First-principles data

Task: estimate the GFN1-xTB (tight binding) result for Si2GeSn (P-4m2, #115) (ε_biax = +2% in the (001) plane, all other strains zero) (remark: without LO-TO splitting).
Answer: highest optical phonon frequency at Γ 328 cm-1

Q: What does MACE-MPA-0 (machine-learned potential) give for marcasite-type RuAs2 (Pnnm) (remark: without LO-TO splitting)?
A: The highest optical phonon frequency at Γ is 262 cm-1.

Q: What does DFT-PBE give for TlAlPAs (P3m1, #156) (remark: without LO-TO splitting)?
A: The highest optical phonon frequency at Γ is 360 cm-1.

Task: estimate the SevenNet-0 (machine-learned potential) result for Hf3Pt2Si3 (Cmcm) (remark: without LO-TO splitting).
Answer: highest optical phonon frequency at Γ 435 cm-1

Q: What does GFN1-xTB (tight binding) give for SiGe7 (P-43m, #215) (ε_biax = +2% in the (110) plane, all other strains zero) (remark: without LO-TO splitting)?
A: The highest optical phonon frequency at Γ is 282 cm-1.

Task: estimate the PET-OMat-S (machine-learned potential) result for CeNi4Cd (F-43m, #216) (+1.5% uniaxial deformation along [001], cell otherwise fixed) (remark: without LO-TO splitting).
Answer: highest optical phonon frequency at Γ 278 cm-1

Task: estimate the BLYP result for ReO3-type WO3 (biaxially strained by -0.75% in the (001) plane) (remark: without LO-TO splitting).
Answer: highest optical phonon frequency at Γ 590 cm-1

Task: estimate the PET-MAD-S 1.6 (machine-learned potential) result for K2PbWF12 (Cmmm, #65) (remark: without LO-TO splitting).
Answer: highest optical phonon frequency at Γ 762 cm-1

Q: What does MEAM (force field) give for CoAl3 (P4/mmm) (+2.4% biaxial strain in the (001) plane, other dimensions held) (remark: without LO-TO splitting)?
A: The highest optical phonon frequency at Γ is 318 cm-1.

Q: What does SevenNet-0 (machine-learned potential) give for AgTlGe2O6 (R-3, #148) (remark: without LO-TO splitting)?
A: The highest optical phonon frequency at Γ is 571 cm-1.

Q: What does PET-MAD-S 1.6 (machine-learned potential) give for Ge3P4 (P63/m, #176) (remark: without LO-TO splitting)?
A: The highest optical phonon frequency at Γ is 415 cm-1.

Q: What does MACE-MPA-0 (machine-learned potential) give for IrPtCu2Al8 (C222, #21) (remark: without LO-TO splitting)?
A: The highest optical phonon frequency at Γ is 332 cm-1.

Q: What does MACE-MPA-0 (machine-learned potential) give for RbMgHBr2 (Pmmm, #47) (remark: without LO-TO splitting)?
A: The highest optical phonon frequency at Γ is 1025 cm-1.

Q: What does PBE+D3(BJ) give for InTe (P-6m2, #187) (remark: without LO-TO splitting)?
A: The highest optical phonon frequency at Γ is 202 cm-1.

Q: What does DFT-r2SCAN give for CsCl-type AuLi (Pm-3m) (remark: without LO-TO splitting)?
A: The highest optical phonon frequency at Γ is 330 cm-1.

Q: What does r2SCAN+D4 give for rhombohedral Sb2Se3 (R-3m) (remark: without LO-TO splitting)?
A: The highest optical phonon frequency at Γ is 211 cm-1.
When Sb2Se3 (orthorhombic Pbnm, Pnma) is measured, the highest zone-centre phonon is 213.3 cm⁻¹ (single crystal, Raman spectroscopy).

Task: estimate the PET-OMat-S (machine-learned potential) result for NbSiC2 (P63mc) (remark: without LO-TO splitting).
Answer: highest optical phonon frequency at Γ 697 cm-1

Task: estimate the SevenNet-l3i5 (machine-learned potential) result for InGaAl2O6 (R3, #146) (remark: without LO-TO splitting).
Answer: highest optical phonon frequency at Γ 677 cm-1

Q: What does DFT-PBEsol give for Ge3Si5 (Cm, #8) (-0.75% uniaxial deformation along [100]) (remark: without LO-TO splitting)?
A: The highest optical phonon frequency at Γ is 488 cm-1.

Q: What does SevenNet-l3i5 (machine-learned potential) give for CdZn5OTe5 (P3m1, #156) (remark: without LO-TO splitting)?
A: The highest optical phonon frequency at Γ is 502 cm-1.

Q: What does SevenNet-l3i5 (machine-learned potential) give for HgAuAlO4 (R3m, #160) (remark: without LO-TO splitting)?
A: The highest optical phonon frequency at Γ is 645 cm-1.

Q: What does MACE-MPA-0 (machine-learned potential) give for GeSc2Te4 (I-4m2, #119) (remark: without LO-TO splitting)?
A: The highest optical phonon frequency at Γ is 186 cm-1.

Task: estimate the DFT-PBEsol result for MgCd2PAs (P3m1, #156) (remark: without LO-TO splitting).
Answer: highest optical phonon frequency at Γ 219 cm-1

Task: estimate the MACE-MPA-0 (machine-learned potential) result for HfZrAlN3 (P3m1, #156) (remark: without LO-TO splitting).
Answer: highest optical phonon frequency at Γ 616 cm-1